Simulation summary

clinopyroxene CoGeO3 | r2SCAN+U | V/N 11.1 Å3/atom [experiment: volume 11.11 Å³/atom (diffraction)]